DFT results

AuPb2 in Pnma was studied in DFT-r2SCAN, where its heat of formation equals -0.04 eV per atom. Experiment gives AuPb2 (I4/mcm) a formation enthalpy of -9.601 kJ/mol (298 K, drop solution calorimetry in liquid lead).
Within DFT-HSE06, Ra2AcSbO6 in R-3 is found to have a calculated band-gap energy of 5.04 eV.
Within G₀W₀@r2SCAN, AuCl2Tl in I4/mcm (start: r²SCAN) is found to have a smallest vertical quasi-particle gap at the G₀W₀ level with an r²SCAN reference of 2.79 eV and an offset of the smallest direct gap above the band gap in G0W0 starting from r2SCAN of 0.00 eV.
Within DFT-r2SCAN, FeGeTi in Pnma is found to have a heat of formation of -0.51 eV per atom.
VO in C2/m was studied in DFT-HSE06, where its calculated band-gap energy equals 3.26 eV.
Within r2SCAN+U, Mn3Al8O18 in P2/c is found to have a density ρ of 4.36 g cm⁻³ and an E_compound − E_competing phases of 33 meV per atom.
Within time-dependent LDA, Co2Mn in P-3m1 is found to have an energy loss at the strongest EEL peak by time-dependent density functional theory of 25.9 eV.
Within r2SCAN+U, Lu2MnO6Tc in P2_1/c is found to have a density ρ of 8.56 g cm⁻³ and an E_compound − E_competing phases of 8 meV per atom.